Calculated properties

Al2 Se6 Sr3 (I4/mmm) | MACE-MPA-0 (machine-learned potential) (remark: without LO-TO splitting) | highest optical phonon frequency at Γ: 375 1/cm
N1 V6 (P-31m) | PET-MAD-S 1.6 (machine-learned potential) | volume per atom: 12 A^3/atom
SrO₂ (strontium peroxide) (Cmcm), (001) biaxial strain, ε∥ = +2%, ε⊥ = 0 | DD-RSH-CAM | computed E_gap: 7.1 eV
L10 MnPd | DFT-HSE06 | computed E_gap: 0.0 eV
Ca₃Al₂O₆ (tricalcium aluminate) (I4/mmm) | MACE-MPA-0 (machine-learned potential) | volume per atom: 12 A^3/atom [measured: Ca3Al2O6 (Pm-3m): volume 13.43 Å³/atom (diffraction)]
Li2AlGaSe4 (I-4) | DFT-r2SCAN | softest optical mode frequency at q = 0 (negative if unstable): 78.94 1/cm | ⟨ε∞⟩: 4.936 | polarization-averaged long-wavelength refractive index: 2.222 | birefringence Δn (ne − no): 0.062
Ti3ZrC2As2 (P3m1) | DFT-HSE06 | density of electronic states g(E) within roughly 0.2 eV on either side of the Fermi level: 0.528 states/eV per atom
Au1 Mn3 N1 (P-4m2) | PBEsol+SOC | magnetic moment: 0.0 μB per atom